Simulation summary

Calculations on MnMoN2 (P63/mmc) with r²SCAN yield an elastic shear modulus of 134 GPa and an E-modulus of 342 GPa.

With r2SCAN+rVV10, we obtain for ZnGaPS (#160) (temperature: 300) a lattice thermal conductivity κL in the c direction at 300 K from the phonon BTE with the r2SCAN functional of 36.05 W m-1 K-1.

With r2SCAN with independent particles and HSE06's gap, we obtain for LuBiO3 (lutetium bismuth oxide) (#161) an Abbe coefficient of 24.9, a spread in the absorption edge across light polarizations of 0.00 eV, an independent-particle electronic dielectric constant of 4.59, a maximum theoretical power conversion efficiency (PCE) of a solar absorber layer 500 nm thick of 0.0 % and a linear absorption coefficient at a wavelength of 589 nm of 0.00 per μm.

Calculations on Sc2BiSe (scandium bismuth selenide) (#166) with r²SCAN yield a r2SCAN resistivity of a square wire of width 8 nm at 300 K of 57.8 uOhm cm.

When Ba2IrO4 (I4/mmm) is measured, the ordered moment is 0.34 μB (for Ir, muon spin rotation). With r²SCAN, we obtain for Ba2IrO4 (barium iridium oxide) (#139) (remark: the magnetic order is undecided) a maximum local magnetic moment of 0.40 μ_B, a magnetization of 0.09 T, an abs(P(EF)) of 33 % and an energy of the lowest non-ferromagnetic order relative to the ferromagnetic state of 0.0 meV per magnetic atom.

With r2SCAN+rVV10, we obtain for FeAsS (#14) an elastic shear modulus of 133 GPa and an E-modulus of 312 GPa.

Calculations on DyTl7 (Fm-3m) with r2SCAN, from the optical spectrum yield a Drude plasma energy ħω_p of 5.58 eV.

With r²SCAN, we obtain for CrTi3S6 (R-3) a mean atomic volume of 18 Å³/atom.

Calculations on Ba3GeO4 (Pnma) with r²SCAN yield a ΔEf of -2.5 eV per atom.

With isotropic Eliashberg theory in r2SCAN, we obtain for Zr2Ni12P7 (zirconium nickel phosphide) (#174) a r2SCAN superconducting transition temperature from isotropic Eliashberg theory of 0.0 K.

With r²SCAN, we obtain for Pd3Te (palladium telluride) (#82) a ρ of 10.66 g/cm³, a decomposition energy ΔEd (compound minus competing phases) of 35 meV/atom, an atomisation energy per atom of 3.88 eV per atom and a DOS(EF) of 0.35 per eV per atom.

Calculations on Sm2MnTiO6 (P21/c) with r2SCAN+U with the gap of HSE06, with independent particles yield an extinction coefficient κ of the film at a wavelength of 365 nm of 0.20 and a real part of the film's complex refractive index at 365 nm of 2.55.

With the Boltzmann equation for a metal (on r2SCAN's electron-phonon coupling, with PBEsol's spin-orbit correction), we obtain for Zr6PtSb2 (zirconium platinum antimonide) (#189) an electron λ_mfp (300 K, r2SCAN, any SOC correction applied) of 4.2 nm, a phonon contribution to the electrical resistivity at 300 K at the r2SCAN level, with any spin-orbit coupling (SOC) correction included of 48.65 uOhm cm, a ρ(300 K) for 8 nm × 8 nm wire (r2SCAN, SOC-corrected where applicable) of 25.4 uOhm cm, a r2SCAN Drude scattering time τ of electrons at 300 K, including any SOC correction of 9.9 fs, an electrical resistivity anisotropy ratio (max/min) of 6.60 and an electron-phonon resistivity at 300 K along the direction of highest conductivity of 21.13 uOhm cm.

Calculations on Ba2BiH (P4/nmm) with HSE yield a calculated minimum direct band gap of 1.13 eV and a calculated band gap in the presence of spin-orbit coupling of 0.56 eV.

With r2SCANh, we obtain for Ag2MgGeSe4 (#7) an εs of 9.

With r²SCAN, we obtain for Ca8PdAu4 intermetallic (#166) a mean atomic volume of 32 Å³/atom.

Calculations on Fe8Zn intermetallic (#139) with Meep, on r2SCAN yield a dense-line contrast of the mask of 96.6 % and a mask's best-focus shift between two pitches of 9.9 nm.

With r²SCAN, we obtain for a (112)-oriented surface of Pr2Rh2Cu intermetallic (#15) a specific surface energy of 1.2 J/m².

Calculations on tetragonal Heusler Rh2FeSn with r2SCAN+DMFT at 600 K with a fixed double counting, paramagnetic, from the conductivity under 0.5 eV yield a plasma energy from the DMFT conductivity integrated up to 0.5 eV of 4.11 eV.

With r²SCAN, we obtain for a (31-2)-oriented surface of FeGe (iron germanide) (#12) a specific surface energy of 1.3 J/m².

With GGA-PBEsol, we obtain for Sr2NiSi (R3m) an elastic shear modulus of 10 GPa and an E-modulus of 27 GPa.

With r²SCAN, we obtain for a (203)-oriented surface of KAlSb4 (potassium aluminum antimonide) (#62) (remark: may be polar) a specific surface energy of 0.5 J/m².

Calculations on IrPt2Au intermetallic (#123) with r²SCAN yield a mean atomic volume of 16 Å³/atom.

Calculations on LuBiS3 (lutetium bismuth sulfide) (#161) with r²SCAN yield a κph,a (300 K, r2SCAN BTE) of 2.26 W m-1 K-1, a lattice thermal conductivity along the b axis at 300 K (BTE, r2SCAN) of 2.26 W m-1 K-1, a lattice thermal conductivity κL in the c direction at 300 K from the phonon BTE with the r2SCAN functional of 2.68 W m-1 K-1, a phonon MFP at 50% of cumulative κL at 300 K from the Boltzmann transport equation with r2SCAN of 38.7 nm, an isotopically pure average lattice thermal conductivity at 300 K (r2SCAN, BTE) of 2.40 W m-1 K-1 and a proportion of heat-carrying phonon scattering due to four-phonon interactions in an r2SCAN BTE calculation at 300 K of 10.2 %.